As measured, Sn3N4 (Fd-3m) has a band gap of 1.6 eV (powder, soft X-ray absorption and emission spectroscopy).
Task: estimate the optB88-vdW result for beta-tin(IV) nitride.
Answer: computed energy gap 0.17 eV

Q: What does WC give for HgCd₂S₂Se [P3m1, #156] (at 1 GPa) (remark: doubtful: the gap is so narrow that the bands may be crossed or inverted)?
A: The computed energy gap is 0.07 eV.

Task: estimate the vdW-DF-cx result for SnSi₃C₂Ge₂ [Pm, #6].
Answer: computed energy gap 0.00 eV

Task: estimate the GGA-PBEsol result for In2GaNSb2 [P3m1].
Answer: computed energy gap 0.00 eV

Q: What does SCAN give for Al₂PdLi [Fm-3m, #225] (at 5 GPa)?
A: The computed energy gap is 0.00 eV.

Task: estimate the GLLB-SC result for K2PtSeS [Pmmm] (-2.4% biaxial strain in the (001) plane, other dimensions held).
Answer: computed energy gap 2.04 eV

Q: What does HSE06@PBE give for LaBaLiTeO₆ [F-43m, #216] (at 4 GPa)?
A: The computed energy gap is 5.75 eV.

Q: What does PBE0 give for Al₃GaP₂Sb₂ [P-4m2, #115] (+1% biaxial strain parallel to (001))?
A: The computed energy gap is 2.17 eV.

Q: What does DFT-LDA give for GeSb₂S₄ [R3m, #160] (remark: doubtful: the gap is so narrow that the bands may be crossed or inverted)?
A: The computed energy gap is 0.08 eV.

Task: estimate the HSE06@PBE result for MgCdCl₄ [C2/m, #12].
Answer: computed energy gap 5.24 eV

Measurements on unstrained GaInO3 (β-Ga2O3 type, C2/m) find a band gap of 3.3 eV (approximate).
Task: estimate the HSE06@PBE result for GaInO₃ [R32, #155] (-2.4% biaxial strain parallel to (0001)).
Answer: computed energy gap 3.09 eV

Task: estimate the optB86b-vdW result for Nb4WCN4 [R3m].
Answer: computed energy gap 0.00 eV

Task: estimate the HSEsol result for Al₄GaPAs₄ [R3m, #160] (-1% biaxial strain parallel to (0001)).
Answer: computed energy gap 1.80 eV

Task: estimate the HSE06@PBE result for Al₂LuLaO₆ [R32, #155].
Answer: computed energy gap 7.34 eV

Task: estimate the HSE result for SiSn [Imm2, #44].
Answer: computed energy gap 0.22 eV

Q: What does GGA-PBEsol give for SrPbRu2O6 [I-42m] (+2% biaxial strain in the (110) plane)?
A: The computed energy gap is 0.00 eV.

As measured, unstrained BN (hexagonal (h-BN), P63/mmc) has a band gap of 5.8 eV (reflection).
Task: estimate the GFN1-xTB (tight binding) result for hexagonal boron nitride ((0001) biaxial strain, ε_∥ = +1.5%, ε_⊥ = 0).
Answer: computed energy gap 3.23 eV

Q: What does GGA-PBE give for PbSbAsO₆ [P312, #149] (+2% biaxial strain parallel to (0001))?
A: The computed energy gap is 1.61 eV.

Measurements on WSSe (R3m) find an optical gap of 1.84 eV (film, 1 layer, photoluminescence band centre).
Q: What does DFT-LDA give for WSSe [R3m, #160]?
A: The computed energy gap is 0.77 eV.

Q: What does HSE give for GeSi₅ [C2/m, #12] (uniaxially strained by -1% along [010])?
A: The computed energy gap is 1.07 eV.

Task: estimate the GGA-PBEsol result for Ga₃InMg₂O₈ [R-3m, #166] ((0001) biaxial strain, ε_∥ = +1.6%, ε_⊥ = 0).
Answer: computed energy gap 2.45 eV

Q: What does GGA-PBEsol give for a free-standing 2D crystal of aluminium nitride (uniaxial strain of -0.8% parallel to the shortest primitive vector)?
A: The computed energy gap is 2.99 eV.

Experimentally, CuGaS2 (I-42d) has a band gap of 2.48 eV (chalcopyrite, polycrystal, 300 K, direct, photoacoustic spectroscopy).
Q: What does r²SCAN give for chalcopyrite CuGaS2 [I-42d] (started as I-42d)?
A: The computed energy gap is 1.18 eV.

Task: estimate the HSE06@PBE result for Se₂S [C2, #5] ((001) biaxial strain, ε_∥ = -3%, ε_⊥ = 0).
Answer: computed energy gap 1.42 eV

In experiments on unstrained SiO2 (amorphous), the band gap is 8.9 eV (approximate).
Q: What does PW91 give for silicon dioxide [P6₂22, #180] (uniaxially strained by -2.25% along [0001], zero transverse strain)?
A: The computed energy gap is 5.73 eV.

Task: estimate the HSE result for tetragonal caesium perrhenate [I4₁/amd, #141].
Answer: computed energy gap 5.49 eV

Q: What does GGA-PBEsol give for Zr2GeSiO8 [I-4] (+1.6% uniaxial strain along [100])?
A: The computed energy gap is 3.80 eV.

Q: What does TPSS give for GeSiO4 [P-421m] (on the lattice of SnSiO4)?
A: The computed energy gap is 1.09 eV.

Q: What does HSE06@PBE give for Cd3STe2 [Cm] (+1.2% biaxial strain in the (001) plane)?
A: The computed energy gap is 0.90 eV.

Experiment gives unstrained Se (P3121) a band gap of 1.74 eV.
Q: What does HSE06@PBE give for Se [P3121] (-1.2% biaxial strain in the (0001) plane)?
A: The computed energy gap is 0.86 eV.

Task: estimate the GGA-PBEsol result for VW₃S₈ [P-6m2, #187].
Answer: computed energy gap 0.00 eV

Task: estimate the PBE0@PBE result for BaSrZr2O6 [P4/mmm] (at 4 GPa).
Answer: computed energy gap 5.82 eV